## BiSbS4 in P-6m2
DFT (LDA) results
average DOS within approximately ±0.2 eV of the Fermi level: 0.635 states/eV per atom

## MgGeN2 in Pna21, on the lattice of MgSiN2
DFT (r2SCAN) results
computed energy gap: 4.1 eV
lab value: MgGeN2 (Pna21): band gap = 4.28 eV (film, optical transmittance)

## Ni2CoPtSi2 in P3m1
DFT (LDA) results
average DOS within approximately ±0.2 eV of the Fermi level: 0.505 states/eV per atom

## B2 AlNi, +0.75% biaxial strain in the (111) plane
DFT-PBEsol results
average volume per atom: 12 Å³ per atom
lab value: unstrained AlNi (Pm-3m): volume = 11.96 Å³/atom (diffraction)